Calculated properties

formula, space group, case, theory, remark, result, measured
CaLaFe₂O₆, "Fm-3m, #225", -, GGA-PBE, -, volume 11.1 Å³ per atom, CaLaFe2O6 (P-1): volume = 12.11 Å³/atom (diffraction)
SrIn₂Ag, "P4/mmm, #123", -, GGA-PBEsol, -, bulk modulus 47 GPa, -
NaTlCl₃, "Fm-3m, #225", -, GGA-PBEsol, without LO-TO splitting, highest zone-center phonon frequency 230 cm⁻¹, -
HgZnS2, P3m1, -, PBE+D3(BJ), without LO-TO splitting, highest zone-center phonon frequency 325 cm⁻¹, -
B₅P₃As₂, "R3m, #160", -, DFT-LDA, -, mean electron effective mass 0.32 electron masses, -
Nb₂Ti₂CN₃, "Cmmm, #65", -, PET-MAD-S 1.6 (machine-learned potential), -, bulk modulus 279 GPa, -
Pt7Si4, Imm2, +0.5% biaxial strain in the (100) plane, WC, -, calculated band gap 0.00 eV, -
PtMgO₂, "R-3m, #166", -, GGA-PBEsol, doubtful, density of states within about 0.2 eV of the Fermi level 0.771 states/eV per atom; mean Fermi velocity 2.521 10⁵ m/s, -
NiMn2Se4, Fd-3m, +0.75% uniaxial strain along [001], GGA-PBE, doubtful, volume 19.5 Å³ per atom, -
PbSi₃C₃Sn, "P3m1, #156", "[1-100], [0001] shear strain component = +4.5%", rVV10, -, mean distance to the nearest neighbour 2.081 Å; shortest distance from C to its first shell of neighbours 1.914 Å; longest distance from C to its first shell of neighbours 1.934 Å, -
Ge5Si3, P3m1, -2.4% uniaxial strain along [0001], GGA-PBEsol, -, mean transverse strain 0.454 %, -
Cr₂Nb₄C₃, "P-3m1, #164", -, PET-OMat-S (machine-learned potential), -, bulk modulus 203 GPa, -
Li₃Pb, "Fm-3m, #225", -, revPBE+D3(BJ), without LO-TO splitting, highest zone-center phonon frequency 381 cm⁻¹, -
LaLuAl₂O₆, "R32, #155", -, GGA-PBE, -, formation energy -3.25 eV per atom, -
GaAlNSb, "Pmm2, #25", -, GGA-PBE, -, volume 19.1 Å³ per atom, -
TiTaGe₂, "P4/mmm, #123", -, GGA-PBEsol, -, "density of states within about 0.2 eV of the Fermi level 0.699 states/eV per atom; mean Fermi velocity 3.939 10⁵ m/s; Drude plasma energy (mean over directions) 5.582 eV; Drude plasma energy (in the basal plane) 5.484 eV; Drude plasma energy (along c) 5.772 eV; resistivity times mean free path, ρλ (mean over directions) 9.163 10⁻¹⁶ Ω m²", -
ordered Hf₀.₅Zr₀.₂₅Ti₀.₂₅O₂, "P-42m, #111", "ε_biax = +2.4% in the (001) plane, all other strains zero", r²SCAN, doubtful, mean electron effective mass 2.89 electron masses, -
YNbO₄, "Cmmm, #65", -, MACE-MPA-0 (machine-learned potential), -, volume 13.8 Å³ per atom, YNbO4 (C2/c): volume = 12.36 Å³/atom (diffraction)
Y2MnFeO6, P-6m2, at 8 GPa, PET-OMat-S (machine-learned potential), not the ground state, volume 12.3 Å³ per atom, -
BaFCl, "P4/nmm, #129", +2.25% biaxial strain parallel to (001), GGA-PBEsol, -, strain normal to the (001) plane -2.532 %, -
MgSnAs₂, "R3m, #160", uniaxial strain ∥ [11-20]: +0.75%, GGA-PBEsol, -, "energy relative to the unstrained cell 0.242 meV/atom; uniaxial stress, positive in tension 0.378 GPa", -
InAlN2, Pna21, +1% uniaxial strain along [010], GGA-PBE, -, "hole mass (harmonic mean over directions) 0.484 m_e; energy relative to the unstrained cell 0.824 meV/atom; uniaxial stress, positive in tension 2.099 GPa", -
Ti₂Pt₃Se₁₀, "P-3m1, #164", -1% biaxial strain parallel to (11-20), PBE+D3(BJ), doubtful, density of states within about 0.4 eV of the Fermi level 0.307 states/eV per atom, -
Ta₂O₅, "I4/mmm, #139", -, GGA-PBE, -, calculated smallest direct gap 1.704 eV, "Ta2O5 (Amm2): band gap = 4.0 eV (powder, diffuse reflectance)"